First-principles data

YAlO3 [R32], at 4 GPa | r2SCAN | volume 11.1 Å³/atom; vs experiment: YAlO3 (P63/mmc) at ambient pressure: volume = 12.34 Å³/atom (diffraction)
trigonal Zn2SbI [P3m1] | MACE-MPA-0+D3(BJ) (machine-learned potential) | volume 31.8 Å³/atom
tetragonal SnHf2SiO8 [I-4m2], -2.4% uniaxial strain along [110] | PET-OMAD-S (machine-learned potential) | volume 11.8 Å³/atom
tetragonal ZrHfSr2O6 [P4/mmm], at 5 GPa | PBEsol | volume 13.6 Å³/atom